Calculated properties

SevenNet-l3i5 (machine-learned potential) gives LaFe2Si2 (space group I4/mmm, no. 139) (remark: without LO-TO splitting) a highest phonon wavenumber at q = 0 (without LO–TO splitting) of 388 1/cm. HSE06 hybrid DFT gives Ni2PtAg3Bi6 (space group R-3, no. 148) (-1% (0001) biaxial strain) a volume of 23 Å³ per atom. PET-OMat-S+D3(BJ) (machine-learned potential) gives Mg2CdO3 (space group P-3m1) a volume of 11 Å³ per atom. EV93 gives MgAl2HfO6 (space group R3, no. 146) a me* of 0.87 m_0. DFT-LDA predicts that ordered In0.4Ga0.4Al0.2P (space group Imm2, no. 44) has a me* of 0.09 m_0. HSE06 hybrid DFT gives ZnGa2Se2 (space group R-3m, no. 166) (remark: doubtful: it relaxed to a cell whose proportions differ from the given one's by over 8%) a volume of 29 Å³ per atom. SevenNet-l3i5 (machine-learned potential) predicts that vanadium phosphide (VP) (space group Cmcm, no. 63) (remark: doubtful: it relaxed to a cell whose proportions differ from the given one's by over 8%) has a volume of 13 Å³ per atom. When VP (P63/mmc) is measured, the volume is 13.62 Å³/atom (diffraction). r2SCAN meta-GGA predicts that MgZrRuRh (space group P4mm, no. 99) has a resistivity ρ at 300 K of 8 μΩ·cm.